formula  symmetry  case  theory  remark  result  observed
Al3RhS6  R-3  -0.8% strain applied along the [0001] axis  DFT-PBEsol  doubtful  static dielectric constant 17.2  -
CuGdO2  P63/mmc  under an applied pressure of 1.5 GPa  DFT-PBEsol  -  largest spin moment on one atom 6.839 μB  -
Tl2CaI4  C2/m  under an applied pressure of 2 GPa  LDA (VWN)  -  calculated band gap 2.35 eV  -
Ba2PoTe  P4/mmm  -  PET-MAD-S 1.6 (machine-learned potential)  -  volume 44.7 Å³ per atom  -
GaAl2BP4  Pmm2  at 3 GPa  DFT (r2SCAN)  -  longest distance from P to its first shell of neighbours 2.330 Å; change in volume -2.793 %  -
RbGe  P-62m  -  hybrid DFT (HSE06)  -  calculated smallest direct gap 1.682 eV  -
Ir2Pt  P-3m1  -  PBEsol+SOC  -  density of states within about 0.2 eV of the Fermi level 1.119 states/eV per atom  -
Al2TaHf3  P-3m1  -  DFT-PBEsol  -  density of states within about 0.4 eV of the Fermi level 0.773 states/eV per atom; highest zone-centre vibration of the computed cell 316.0 cm⁻¹  -
Rh3Nb2Mg  P4/mmm  -  OFR2  doubtful: it includes the strain energy of another functional's geometry  formation energy -0.44 eV per atom  -
LaK3Br6  C2/m  -  rev-vdW-DF2  -  volume 39.6 Å³ per atom  -
Cd3ZnS2Se2  R3m  -  hybrid DFT (HSE06)  -  calculated smallest direct gap 0.650 eV  -
CrTa2Ti2  P-1  -  DFT-PBEsol  -  density of states within about 0.4 eV of the Fermi level 1.286 states/eV per atom; highest zone-centre vibration of the computed cell 254.7 cm⁻¹  -
SbNbO4  Cmc21  biaxially strained by +1.6% in the (001) plane, cell otherwise fixed  PET-MAD-S 1.6+D3(BJ) (machine-learned potential)  -  energy relative to the unstrained cell 5.539 meV/atom; mean in-plane stress, positive in tension 3.905 GPa  -
BaSr3AsBiO  I4mm  -  SevenNet-l3i5 (machine-learned potential)  -  volume 31.8 Å³ per atom  -
Si-III  -  +3% strain applied along the [001] axis  GFN1-xTB (tight binding)  -  energy relative to the unstrained cell 6.460 meV/atom; uniaxial stress, positive in tension 3.510 GPa  -
Rb4TeHI  I4mm  -  DFT (r2SCAN)  -  highest zone-centre vibration of the computed cell 664.1 cm⁻¹  -
Al5P4As  I-4  -  DFT-PBEsol  -  static dielectric constant 10.7  -
Zn2Cd3STe4  Cm  biaxially strained by -3.6% in the (010) plane  DFT-PBEsol  without LO-TO splitting  highest zone-center phonon frequency 307 cm⁻¹  -
cubic BAs  -  -2% strain applied along the [001] axis  DFT-PBEsol  -  volume 13.5 Å³ per atom  unstrained BAs (F-43m): volume = 13.63 Å³/atom (diffraction)
Zn2CdMg  I4/mmm  -  DFT-PBEsol  -  volume 17.3 Å³ per atom  -
PtHfSSe3  P3m1  under an applied pressure of 6 GPa  r2SCAN+D3(BJ)  -  density of states within about 0.2 eV of the Fermi level 0.118 states/eV per atom  -
Mo4NbW  P-3m1  -  PET-OMat-S (machine-learned potential)  -  lowest optical phonon at the zone centre (negative if imaginary) 159.4 cm⁻¹  -
AlSrF6  Fm-3m  -  PET-MAD-S 1.6 (machine-learned potential)  without LO-TO splitting  highest zone-center phonon frequency 596 cm⁻¹  -
Zn2TiGeO6  R3  -  HISS  -  calculated band gap 5.24 eV  -
CsSbS2  R-3m  -  TASK  -  calculated band gap 1.40 eV  -
AlGa2ScN4  I-4  -  M06-HF  -  calculated band gap 9.78 eV  -
scheelite-type VYO4  -  -  DFT (LDA)  -  calculated band gap 2.72 eV  VYO4 (I41/amd): band gap = 3.8 eV
BSiSbN4  R3  -  MS0  -  mean electron effective mass 0.65 electron masses  -
WO3  Pbcn  at 9 GPa  DFT-PBEsol  -  lowest optical phonon at the zone centre (negative if imaginary) -90.35 cm⁻¹  -
AgPd5Si  P4/mmm  -  optB88-vdW  -  formation energy -0.31 eV per atom  -
Pb2Zn4S5Se  R3m  -  r2SCAN+rVV10  -  formation energy -0.75 eV per atom  -
Al6Ag  C2/m  -  hybrid DFT (HSE06)  -  volume 16.5 Å³ per atom  -